DFT results

Ir₁₁Ni (space group P6̄m2) by PBE → average DOS within approximately ±0.4 eV of the Fermi level 1.300 states/eV per atom
cubic perovskite YAlO₃ by PBE → directionally averaged hole effective mass (harmonic mean) 0.743 m0
LiAgS (space group P4/nmm) by MACE-MPA-0 (machine-learned potential) → E_f -0.6 eV/atom
ordered Mo₀.₇₅W₀.₂₅S₂ (space group Pmm2), (010) in-plane biaxial strain of +1.6% by PBE+D3(BJ) → average volume per atom 18 A^3/atom
Co₃NiCu (space group R3m), uniaxial strain ε = +1.6% along [0001] by PBEsol → magnetic moment per atom 1.1 μB/atom
rocksalt CaSe (space group Fm3̄m) by r²SCAN → average volume per atom 26 A^3/atom
TiN by PBE → bulk elastic modulus 273 GPa [measured: bulk modulus 282 GPa (powder, radial X-ray diffraction in a diamond-anvil cell at 54.7 degrees)]
Ba₃TaTi₂O₉ (space group P4/mmm), uniaxial strain ε = -3% along [100] by PBE → average volume per atom 13 A^3/atom
In₂Ga₃AlP₆ (space group P3m1) by HSE06@PBE → calculated energy gap 1.5 eV
Ca₈VGe₂O₁₄ (space group C2) by r²SCAN → magnetic moment per atom 0.0 μB/atom
Pb2TiSnO6 (space group I4mm), -1% biaxial strain in the (001) plane by PBEsol → calculated energy gap 2.4 eV
ordered In₀.₂₅Ga₀.₇₅S (space group P3m1) by LDA → conduction-band effective mass 0.55 m0
BaCaTi₂O₆ (space group P4/mmm), +4.5% biaxial strain parallel to (110), zero out-of-plane strain by GLLB-SC → directionally averaged hole effective mass (harmonic mean) 1.421 m0
MoWRh₃Co₃ (space group P4̄m2) by PBE → average volume per atom 13 A^3/atom
PbIn₂Te₄, 2D sheet, in the unit cell of PbBi₂Te₄ by HSE06 → EA 5.3 eV
Cu₂CoGeS₄ (space group I4̄2m) by PBEsol (remark: not the ground state) → magnetic moment per atom 0.3 μB/atom
zincblende BP (space group F4̄3m), +3% biaxial strain parallel to (001), zero out-of-plane strain by PBE → calculated energy gap 0.9 eV [measured: unstrained BP (F-43m): band gap 2.1 eV]
TaFe2 (space group Fd-3m) by PBE (remark: doubtful) → E_f -0.2 eV/atom [measured: TaFe2 (P63/mmc): formation enthalpy -13.8 kcal/mol (298 K)]
TaW₅CN₅ (space group P3m1) by LDA → average DOS within approximately ±0.4 eV of the Fermi level 0.414 states/eV per atom
HfSi₃C₄ (space group P3m1), at 3 GPa by GFN1-xTB (tight binding) (remark: doubtful) → directionally averaged hole effective mass (harmonic mean) 2.436 m0
Gd4GeSb7 (space group P1) by PBE+U → maximum site-projected spin moment 6.930 μ_B
Ga3PAs2 (space group P3m1), -0.75% biaxial strain in the (0001) plane by HSE06@PBE → calculated energy gap 1.4 eV
ThCr2Si2-type LaCo₂P₂ (space group I4/mmm) by RPBE (remark: doubtful: it includes the strain energy of another functional's geometry) → E_f -0.9 eV/atom
CuAu-I Al₀.₅Ga₀.₅As by PET-OMat-S (machine-learned potential) → lowest Γ-point phonon frequency excluding acoustic modes (imaginary reported as negative) 86.49 cm^-1